Computed values

## MgAgAs-type TiPtGe
PBEsol results
Poisson's ratio (Hill average): 0.331
longitudinal speed of sound in a polycrystal: 5.005 km/s
transverse speed of sound in a polycrystal: 2.518 km/s
elastic Debye temperature: 325.2 K

## Ir1 Pd3 (Pm-3m, cubic)
PW91 results
density of states within about 0.4 eV of the Fermi level: 1.415 states/eV per atom

## Li2 O1 (Fm-3m, cubic), at 10 GPa
PBEsol results
remark: doubtful
hole mass (harmonic mean over directions): 1.323 m_e

## GaAl2NP2 (P3m1), -1.5% biaxial strain in the (0001) plane
PBEsol results
energy relative to the unstrained cell: 5.136 meV/atom
mean in-plane stress, positive in tension: -3.279 GPa

## As1 Ca3 Cl3 (Pm-3m, cubic), cell parameters taken from Ca3PCl3
HSE06@PBE results
calculated band gap: 2.74 eV

## AlB2-type YB2, +1% uniaxial deformation along [11-20]
r2SCAN results
volume: 12.2 Å³/atom
measured: unstrained YB2 (P6/mmm): volume 12.12 Å³/atom (diffraction)

## TaMoN2 (P-6m2)
PBEsol results
elastic constant C13: 221.4 GPa
elastic constant C33: 765.6 GPa
elastic constant C44: 158.5 GPa
Drude plasma energy (mean over directions): 5.401 eV
Drude plasma energy (in the basal plane): 5.272 eV
Drude plasma energy (along c): 5.651 eV

## L21 ScPd2Ga
PET-OMAD-S (machine-learned potential) results
shear modulus (Hill average): 27.17 GPa
Young's modulus (Hill average): 76.36 GPa
elastic constant C11: 150.3 GPa
elastic constant C12: 126.2 GPa
elastic constant C44: 46.40 GPa
Poisson's ratio (Hill average): 0.405

## Os (P63/mmc, hexagonal), (0001) biaxial strain, ε = -1.6%
optB86b-vdW results
calculated band gap: 0.00 eV
measured: unstrained Os (P63/mmc): band gap 0 eV (a metal, no gap)

## Ge1 Hf1 Ni1 (F-43m, cubic)
HSE06 results
calculated smallest direct gap: 1.706 eV

## Al3 As2 Sb1 (I-4m2, tetragonal)
PET-OMAD-S (machine-learned potential) results
bulk modulus: 60 GPa

## 2H-Ag
rSCAN results
density of states within about 0.2 eV of the Fermi level: 0.266 states/eV per atom
mean Fermi velocity: 13.72 10⁵ m/s

## rocksalt CaSe, (001) biaxial strain, ε = -1.2%
PBE+D3 results
energy relative to the unstrained cell: 3.154 meV/atom
mean in-plane stress, positive in tension: -1.630 GPa

## AlBAs2 (P-4m2), +2% biaxial strain in the (001) plane
PBEsol on HSE06 bands+SOC results
remark: doubtful
electron mobility at 300 K (mean over directions): 269.7 cm²/(V s)
electron mobility at 300 K (in the strained plane, on average): 349.2 cm²/(V s)
electron mobility at 300 K (normal to the strained plane): 110.8 cm²/(V s)
hole mobility at 300 K (normal to the strained plane): 579.2 cm²/(V s)

## Al1 Cu2 Ru1 (P-3m1, trigonal)
PBEsol results
resistivity at 300 K: 20.7 μΩ cm

## C1 P1 Zr2 (P-3m1, trigonal)
PBEsol results
elastic Debye temperature: 452.1 K